First-principles data

| compound | symmetry | system | measured | functional | calculated bandgap [eV] |
|---|---|---|---|---|---|
| tetragonal Sn$_2$Au$_2$Ba | I4/mmm | at the lattice parameters of BaAu$_2$Ga$_2$ | - | hybrid DFT (HSE06) | 0.00 |
| hexagonal lithium peroxide (LiO) | P$\bar{6}$2m | uniaxially strained by +3% along [1$\bar{1}$00], zero transverse strain | unstrained LiO (P63/mmc): optical gap 3.0 eV (powder, 295 K, UV/Vis diffuse reflectance) | DFT (LDA) | 2.06 |
| cubic AlIn$_7$ | Fm$\bar{3}$m | - | - | DFT-PBEsol | 0.00 |
| cubic TlPtNb | F$\bar{4}$3m | - | - | PBE0 | 1.77 |
| tetragonal AlSc$_2$N$_3$ | I4/mmm | +0.75% [001] uniaxial strain | - | DFT (r2SCAN) | 0.69 |
| SrLiN | I4mm | - | - | SCAN | 1.42 |
| orthorhombic Al$_2$Ga$_2$La | Fmmm | - | - | hybrid DFT (HSE06) | 0.00 |
| triclinic InHgCuTe$_3$ | P1 | - | - | hybrid DFT (HSE06) | 0.52 |